Simulation summary

Crystal, Symmetry, Case, Functional, Remark, Result, measured
BaIn2, Imma, -0.75% biaxial strain in the (001) plane, MACE-MPA-0 (machine-learned potential), without LO-TO splitting, highest phonon wavenumber at q = 0 (without LO–TO splitting) 131 cm^-1, -
rhombohedral aluminium monoselenide, R3m, -, RS-DDH, -, calculated lowest direct bandgap 3.055 eV, -
Ti2InS, R3m, -, HSE06, -, calculated band gap 0.0 eV, -
MgSc3FeCo, I4/mmm, -, PBEsol, -, formation energy per atom -0.2 eV atom⁻¹, -
rhombohedral zinc silicon diarsenide, R3m, pressure: 4.5 GPa, r²SCAN, without LO-TO splitting, highest phonon wavenumber at q = 0 (without LO–TO splitting) 463 cm^-1, -
orthorhombic Ni3CoRh2Ti2, Fmmm, -, PBEsol, -, "near-Fermi-level density of states (DOS, window half-width ≈ 0.4 eV) 0.886 states/eV per atom; spin polarization near EF -21.72 %; isotropic shear modulus μ (Hill approximation) 113.4 GPa; polycrystalline Young's modulus (Hill) 290.6 GPa; ω_max(Γ) of the simulation cell 285.9 cm^-1; maximum site-projected spin moment 0.877 μB", -
tetragonal CdBeGe2P4, I-4, -, r²SCAN, -, ρ 4.077 g cm⁻³; average nearest-neighbor distance ⟨dNN⟩ 2.285 angstrom; cell parameter a 5.444 angstrom; c 10.74 angstrom; average distance from the Ge site to its 4 nearest neighbors 2.340 angstrom, -
MgZnTe2, R3m, +1.5% biaxial strain in the (0001) plane, PET-OMat-S (machine-learned potential), -, strain energy 3.062 meV/atom; average in-plane stress (tensile positive) 1.002 GPa, -
orthorhombic SnAu2Te3, Cmc21, -, SCAN+rVV10, "doubtful: the cells may differ in a second way, such as a distortion that only some of them made, so their differences needn't come from the stated change", formation energy per atom -0.1 eV atom⁻¹, -
tetragonal barium molybdate(VI), -, +2.4% [100] uniaxial strain, PBEsol, -, strain energy 1.489 meV/atom; uniaxial tensile stress (negative in compression) 1.241 GPa, -
Li4SrSb2, R-3m, -, PBEsol, without LO-TO splitting, highest phonon wavenumber at q = 0 (without LO–TO splitting) 391 cm^-1, -
tetragonal Lu2Ba3O6, I4/mmm, -, r²SCAN, -, reciprocal of the direction-averaged inverse hole effective mass 1.550 mₑ, -
trigonal ZnCd2F6, P-3m1, -, DD-PBE0, -, calculated band gap 6.6 eV, -
zinc-blende cadmium(II) selenide, F-43m, -, r²SCAN, -, incompressibility 52 GPa, "CdSe (wurtzite, P63mc): bulk modulus = 53 GPa"
ScAu5, F-43m, on the lattice of YAu5, LDA, -, "near-Fermi-level density of states (DOS, window half-width ≈ 0.2 eV) 0.588 states/eV per atom", -
B4 magnesium selenide, -, +2.4% biaxial strain parallel to (10-10), PET-MAD-S 1.6 (machine-learned potential), -, "κl,avg (300 K) 22.87 W/(m·K); κph(300 K) perpendicular to the c axis 22.21 W/(m·K); lattice contribution to the c-axis thermal conductivity at 300 K 24.18 W/(m·K); direction-averaged lattice contribution to the thermal conductivity at 300 K with every element isotopically pure 25.32 W/(m·K)", -
CdHg2Se3, Cmc21, -, PBEsol, -, average volume per atom 29 Å3/atom, -
cubic AuV2Ti, F-43m, -, MS1, -, average volume per atom 15 Å3/atom, -
orthorhombic ZrHfSi, Ima2, -, PBEsol, -, lowest zone-centre optic mode frequency (negative when imaginary) 111.0 cm^-1, -
orthorhombic ordered Cd0.5Hg0.5S0.5Te0.5, Pmm2, -0.8% biaxial strain parallel to (001), HSE06, -, calculated lowest direct bandgap 0.281 eV, -
trigonal WInAlO6, P312, -, SevenNet-0+D3(BJ) (machine-learned potential), -, incompressibility 211 GPa, -
rhombohedral RhBaCl6, R-3m, -, r²SCAN, -, formation energy per atom -1.5 eV atom⁻¹, -
tetragonal Zn4BeS5, I-4m2, lattice parameters set to BeZn4Se5 values, PBEsol0+SOC, -, calculated band gap 3.5 eV, -
Ca3AlO, Pm-3m, +1% uniaxial strain along [110], HSE03, "doubtful: the k-mesh, or the interpolation on it, may be too coarse", average volume per atom 23 Å3/atom, -